Simulation summary

- CCu2K2Si3 (space group I4mm, No. 107): PBEsol0 theoretical electronic band gap 1.59 eV
- GeMg2O6Si (space group P21/c, No. 14), (010) slab, 10.1 Å thick: MS0 ionisation energy 6.46 eV
- GeS2 (space group I-42d): DFT-r2SCAN unit-cell parameter a 5.654 Å, lattice constant c 9.036 Å [lab value: a = 5.48, c = 9.143 Å (diffraction)]
- IGZO (space group R3m, No. 160), boron dopant on a zinc site, 1 of 4 replaced: DFT-r2SCAN substitutional energy 0.26 eV
- Cl2F2PdRb2 (space group Pmm2, No. 25), neutral fluorine-site vacancy, supercell size: 28 atoms: DD-r2SCANH theoretical energy gap between occupied and unoccupied states 4.722 eV, net spin magnetisation per cell 1 Bohr magnetons, largest single-site spin moment (m_max) 0.686 Bohr magnetons
- Al3Y4Zn (space group P4/mmm, No. 123): DFT-r2SCAN electronic density of states near the Fermi level (within about 0.4 eV) 0.448 states/eV per atom
- Se8SnV2Zr (space group C2, No. 5): DFT-r2SCAN (remark: doubtful: the cells may differ in a second way, such as a distortion that only some of them made, so their differences needn't come from the stated change) theoretical electronic band gap 0.00 eV
- Ag2BaCaZn2 (space group P-3m1, No. 164), (11-20) slab, 4.7 Å thick: DFT-HSE06 theoretical electronic band gap 0.00 eV